r2SCAN+U predicts that CoV2O6 (I4/mmm) has a net spin moment of 0.00 μB/atom. Experimentally, CoV2O6 (P-1) has a saturation moment per atom of 0.3556 μB (single crystal, in a saturating field, magnetisation). r²SCAN gives CsCd₄As₃ (R-3m, no. 166) a bulk modulus B_0 of 39 GPa. GGA-PBE predicts that Ta4WC4 (I4/m) has a heat of formation of -0.52 eV atom⁻¹. HSE gives BaBeSi₂O₆ (P1, no. 1) a computed VBM–CBM gap of 7.23 eV. r²SCAN gives Na₂Cd(CO₃)₂ (R-3, no. 148) a heat of formation of -1.70 eV atom⁻¹. r²SCAN gives MgS₂O₇ (P-1, no. 2) a heat of formation of -1.78 eV atom⁻¹. r2SCAN+rVV10 gives AgSe3I (Pmna) a heat of formation of -0.12 eV atom⁻¹. DD-r2SCANH with spin-orbit coupling gives BaMgSnS4 (Ama2) an E_g^dir − E_g (DD-r2SCANH) of 0.00 eV. GGA-PBE predicts that Li₂TiO₃ (Cmcm, no. 63) has a heat of formation of -2.62 eV atom⁻¹. In experiments on Li2TiO3 (C2/c), the formation enthalpy is -1670.7 kJ/mol (298.15 K). r2SCAN+U gives MnAsO₄ (P-1, no. 2) (element: Mg) an average Mg binding energy at interstitial sites of 5.73 eV atom⁻¹, an average Mg insertion potential vs. Mg metal of 2.86 V, a relative volume change on filling with magnesium of 8.0 %, an energy above competing phases after full Mg insertion of 14 meV atom⁻¹ and an average magnesium insertion voltage of 2.86 V. r²SCAN gives B₂O₃ (Fmm2, no. 42) a ρ_calc of 2.25 g/cm^3, an energy above the lowest-energy combination of other phases of 38 meV atom⁻¹ and a cohesive energy of 6.69 eV atom⁻¹. Experimentally, B2O3 (amorphous) has a density of 1812 kg/m³ (298 K). Experimentally, B2O3 (phase not stated) has a cohesive energy of 748.81 kcal/mol (single crystal, 0 K). r²SCAN gives TiTaMoB₆ (P-6m2, no. 187) a heat of formation of -0.71 eV atom⁻¹.